Compound & Symmetry & Case & measured & Method & Remark & Result \\
\hline
MnLaPS & P4/nmm, No. 129 & under an applied pressure of 4 GPa & - & PBEsol & - & density of states N(E) averaged over approximately E$_{F}$ ± 0.2 eV 0.497 states/eV per atom; DOS spin polarization near E$_{F}$ -2.06 %; highest spin magnetic moment among all atomic sites 1.603 μB \\
TaSSe & P6$_{3}$mc, No. 186 & - & - & revTPSS & - & density of states N(E) averaged over approximately E$_{F}$ ± 0.2 eV 0.784 states/eV per atom \\
ZnMn & Pm-3m, No. 221 & - & Mn0.50Zn0.50 (alloy, β1, CsCl type, Pm-3m): ordered moment = 3.4 μB (for Mn, canted, total Mn moment, neutron diffraction) & r2SCAN & - & density of states N(E) averaged over approximately E$_{F}$ ± 0.2 eV 0.485 states/eV per atom; ⟨v$_{F}$⟩ 6.333 10⁵ m/s; DOS spin polarization near E$_{F}$ -40.50 %; highest spin magnetic moment among all atomic sites 3.734 μB \\
MnKP & P4/nmm, No. 129 & under an applied pressure of 4 GPa & MnKP (P4/nmm) at ambient pressure: ordered moment = 3.96 μB (powder, for Mn, 12 K, neutron diffraction) & PBE & not the ground state & density of states N(E) averaged over approximately E$_{F}$ ± 0.2 eV 0.603 states/eV per atom; DOS spin polarization near E$_{F}$ -28.80 %; highest spin magnetic moment among all atomic sites 1.475 μB \\
CdTi4P4S & I4/mmm & at 8 GPa & - & PBE & - & density of states N(E) averaged over approximately E$_{F}$ ± 0.2 eV 0.635 states/eV per atom \\
Ru$_{2}$YP$_{2}$ & I4/mmm, No. 139 & uniaxial ε_[001] = +2%, ε$_{⊥}$ = 0 & - & PBE & - & density of states N(E) averaged over approximately E$_{F}$ ± 0.2 eV 0.382 states/eV per atom; strain energy E$_{s}$ 4.050 meV atom⁻¹; σ (uniaxial, tension positive) 3.963 GPa \\
Ga4S3Te3 & C2/m & on the lattice of As4S3Te3 & - & LDA & - & density of states N(E) averaged over approximately E$_{F}$ ± 0.2 eV 0.257 states/eV per atom \\
4H-Au & P63/mmc & +1.5% uniaxial strain along [0001], other dimensions held & - & RPBE & doubtful: the k-mesh, or the interpolation on it, may be too coarse & density of states N(E) averaged over approximately E$_{F}$ ± 0.2 eV 0.297 states/eV per atom \\
Co2NiSi6 & I4/mmm & -2% uniaxial strain along [110] & - & r2SCAN & - & density of states N(E) averaged over approximately E$_{F}$ ± 0.2 eV 0.238 states/eV per atom \\
BiAgLi$_{2}$ & F-43m, No. 216 & uniaxial strain ∥ [001]: +0.5% & - & PBEsol & - & density of states N(E) averaged over approximately E$_{F}$ ± 0.2 eV 0.068 states/eV per atom; strain energy E$_{s}$ 0.009 meV atom⁻¹; σ (uniaxial, tension positive) 0.054 GPa \\
Sn$_{4}$C$_{3}$Ge & P3m1, No. 156 & (11-20) plane strained biaxially by -0.75% & - & LDA & - & density of states N(E) averaged over approximately E$_{F}$ ± 0.2 eV 0.147 states/eV per atom; strain energy E$_{s}$ 1.249 meV atom⁻¹; half-trace of the in-plane stress tensor (compression negative) -1.704 GPa \\
NbS$_{2}$ & - & ultrathin sheet & - & LDA & - & density of states N(E) averaged over approximately E$_{F}$ ± 0.2 eV 0.621 states/eV per atom \\
InBP$_{2}$ & P-4m2, No. 115 & - & - & PBEsol & doubtful & density of states N(E) averaged over approximately E$_{F}$ ± 0.2 eV 0.025 states/eV per atom \\
WVSe4 & P-6m2 & - & - & PBEsol & - & density of states N(E) averaged over approximately E$_{F}$ ± 0.2 eV 0.269 states/eV per atom; DOS spin polarization near E$_{F}$ -27.57 %; highest spin magnetic moment among all atomic sites 1.022 μB \\
Os$_{2}$ZrMgC$_{4}$ & P4mm, No. 99 & (110) plane strained biaxially by +2% & - & PW91 & - & density of states N(E) averaged over approximately E$_{F}$ ± 0.2 eV 0.507 states/eV per atom \\
Se & Pm-3m, No. 221 & - & - & r²SCAN+rVV10 & - & density of states N(E) averaged over approximately E$_{F}$ ± 0.2 eV 0.468 states/eV per atom; ⟨v$_{F}$⟩ 16.52 10⁵ m/s; E − E(P3221) 206.8 meV atom⁻¹ \\
Sb & Pm-3m & - & - & LDA & doubtful & density of states N(E) averaged over approximately E$_{F}$ ± 0.2 eV 0.467 states/eV per atom \\
ReTiSe$_{4}$ & P-6m2, No. 187 & - & - & LDA & - & density of states N(E) averaged over approximately E$_{F}$ ± 0.2 eV 0.752 states/eV per atom; highest spin magnetic moment among all atomic sites 0.000 μB \\
CaCu5-type Co$_{5}$Gd & - & uniaxial strain ∥ [0001]: -4.5% & - & LAK & - & density of states N(E) averaged over approximately E$_{F}$ ± 0.2 eV 1.133 states/eV per atom; DOS spin polarization near E$_{F}$ -65.43 %; highest spin magnetic moment among all atomic sites 6.536 μB \\
AlAg & R-3m, No. 166 & (0001) plane strained biaxially by +1.2% & - & PBE & - & density of states N(E) averaged over approximately E$_{F}$ ± 0.2 eV 0.339 states/eV per atom; ⟨v$_{F}$⟩ 10.14 10⁵ m/s \\
Cu$_{3}$Ni & C2/m, No. 12 & - & - & PBEsol & - & density of states N(E) averaged over approximately E$_{F}$ ± 0.2 eV 0.513 states/eV per atom \\
CoFeSi$_{4}$ & R-3m, No. 166 & - & - & PBE & - & density of states N(E) averaged over approximately E$_{F}$ ± 0.2 eV 0.599 states/eV per atom \\
TaOsInZn & P4mm & at 8 GPa & - & PBEsol & - & density of states N(E) averaged over approximately E$_{F}$ ± 0.2 eV 0.640 states/eV per atom; ⟨v$_{F}$⟩ 4.395 10⁵ m/s \\
CaSbBr & Fdd2 & - & - & PBEsol & - & density of states N(E) averaged over approximately E$_{F}$ ± 0.2 eV 0.347 states/eV per atom \\
Rh3Pb2Se2 & R-3m & - & - & SCAN & - & density of states N(E) averaged over approximately E$_{F}$ ± 0.2 eV 0.409 states/eV per atom \\
AgCuAl & I4mm & - & - & r2SCAN & - & density of states N(E) averaged over approximately E$_{F}$ ± 0.2 eV 0.215 states/eV per atom; ⟨v$_{F}$⟩ 11.52 10⁵ m/s \\
Cu$_{4}$SbAs & P4mm, No. 99 & (001) plane strained biaxially by +2.25% & - & LDA & - & density of states N(E) averaged over approximately E$_{F}$ ± 0.2 eV 0.343 states/eV per atom \\
NbWS$_{3}$Se & P3m1, No. 156 & - & - & PBE & - & density of states N(E) averaged over approximately E$_{F}$ ± 0.2 eV 0.450 states/eV per atom \\
ReMo$_{2}$S$_{3}$Se$_{3}$ & - & ultrathin sheet, under an in-plane biaxial strain of +2% & - & WC & - & density of states N(E) averaged over approximately E$_{F}$ ± 0.2 eV 0.407 states/eV per atom \\
CoFe & Pm-3m & -1% uniaxial strain along [111] & unstrained CoFe (Pm-3m): ordered moment = 2.9 μB (for Fe, ordered alloy, neutron diffraction and magnetometer) & LDA & - & density of states N(E) averaged over approximately E$_{F}$ ± 0.2 eV 0.837 states/eV per atom; DOS spin polarization near E$_{F}$ -68.48 %; highest spin magnetic moment among all atomic sites 2.558 μB; strain energy E$_{s}$ 1.504 meV atom⁻¹; σ (uniaxial, tension positive) -4.088 GPa \\
zinc-blende SnGe & - & - & - & r2SCAN & - & density of states N(E) averaged over approximately E$_{F}$ ± 0.2 eV 0.015 states/eV per atom; E − E(Imm2) -43.90 meV atom⁻¹ \\
β-Ti & - & - & - & LDA & - & density of states N(E) averaged over approximately E$_{F}$ ± 0.2 eV 2.124 states/eV per atom; ⟨v$_{F}$⟩ 3.149 10⁵ m/s \\